| Crystal | Space group | System | Functional | Remark | Highest-frequency Γ mode without LO–TO splitting [cm-1] | lab value |
|---|---|---|---|---|---|---|
| SrWS₄ | I4₁/a, No. 88 | - | MACE-MPA-0 (machine-learned potential) | without LO-TO splitting | 449 | - |
| VW2CN2 | C2 | at 5 GPa | DFT (PBEsol) | without LO-TO splitting | 746 | - |
| Zn₂BC₂ | I4/mmm, No. 139 | - | r2SCAN meta-GGA | without LO-TO splitting | 1530 | - |
| VTaCSe2 | P3m1 | +1.5% biaxial strain in the (11-20) plane | rVV10 | without LO-TO splitting | 556 | - |
| WTaCu2 | P-6m2 | - | HSE06 hybrid DFT | without LO-TO splitting | 211 | - |
| Zr2CoRh | P4/mmm | - | r2SCAN meta-GGA | without LO-TO splitting | 240 | - |
| Be₆S₅O | P31m, No. 157 | +1.6% biaxial strain in the (0001) plane, other dimensions held | r2SCAN meta-GGA | without LO-TO splitting | 651 | - |
| hafnium(IV) sulfide | R-3m, No. 166 | at 0.5 GPa | rev-vdW-DF2 | without LO-TO splitting | 328 | HfS2 (1T, P-3m1) at ambient pressure: highest zone-centre phonon 340.2 cm⁻¹ (300 K, Raman scattering) |
| CsRbSn₂O₃ | R-3m, No. 166 | -0.8% biaxial strain in the (10-10) plane | r2SCAN meta-GGA | without LO-TO splitting | 698 | - |
| scandium monogermanide | Cmcm, No. 63 | +1.5% shear strain between [001] and [100] | r2SCAN meta-GGA | without LO-TO splitting | 269 | - |
| MgAl₂GeO₆ | R3, No. 146 | on the lattice of MgAl2SnO6 | r2SCAN meta-GGA | without LO-TO splitting | 676 | - |
| LaNiAl₄Ge₂ | R-3m, No. 166 | +2% biaxial strain in the (0001) plane | MACE-MPA-0 (machine-learned potential) | without LO-TO splitting | 289 | - |